With PBEsol, we obtain for tetragonal C2VZr (space group P4/mmm) an elastic Debye temperature of 794.9 K. Calculations on rhombohedral As2K4Zn (space group R-3m) (at 1 GPa) with r2SCAN yield an electron effective mass of 0.27 m_e. With PBEsol, we obtain for tetragonal AlGeLa (space group I4_1md) ((001) plane strained biaxially by +2.4%) (remark: doubtful) a Drude plasma energy (mean over directions) of 1.641 eV, a Drude plasma energy (along c) of 1.486 eV, a resistivity times mean free path, ρλ (mean over directions) of 79.94 10⁻¹⁶ Ω m² and a resistivity times mean free path, ρλ (along c) of 97.90 10⁻¹⁶ Ω m². With PET-OMat-S (machine-learned potential), we obtain for K2S (space group Fm-3m) a volume of 34.7 Å³/atom. In experiments on it, the volume is 33.65 Å³/atom (diffraction). Calculations on tetragonal Al2BInN4 (space group P-42m) (-2% uniaxial deformation along [001]) with PBEsol yield a bulk modulus of 215 GPa. With PBEsol, we obtain for cubic AlCuRu2 (space group Fm-3m) a Poisson's ratio (Hill average) of 0.308, a longitudinal speed of sound in a polycrystal of 6.211 km/s, a transverse speed of sound in a polycrystal of 3.273 km/s and an elastic Debye temperature of 465.1 K. With LDA, we obtain for matlockite-type SrFCl (space group P4/nmm) a volume of 18.4 Å³/atom. In experiments on it, the volume is 19.74 Å³/atom (diffraction). Calculations on orthorhombic Ag2Mo (space group Immm) with WC yield a magnetic moment of 0.22 μB/atom.